When YPtP in P-6m2, #187 is calculated with HSE06 (remark: without LO-TO splitting), the ω_max(Γ) is 327 cm-1.

When InGaP2 in Cmmm (at 1.5 GPa) is calculated with r2SCAN (remark: without LO-TO splitting), the ω_max(Γ) is 389 cm-1. Experiment gives InGaP2 (alloy, F-43m) at ambient pressure a highest zone-centre phonon of 372 cm⁻¹ (infrared transmission).

We ran PET-OMat-S (machine-learned potential) on TiSi4C5 in Cm (remark: without LO-TO splitting) and found that its ω_max(Γ) is 946 cm-1.

We ran PET-OMAD-S (machine-learned potential) on Ag3PS4 in I-42m, #121 (remark: without LO-TO splitting) and found that its ω_max(Γ) is 478 cm-1.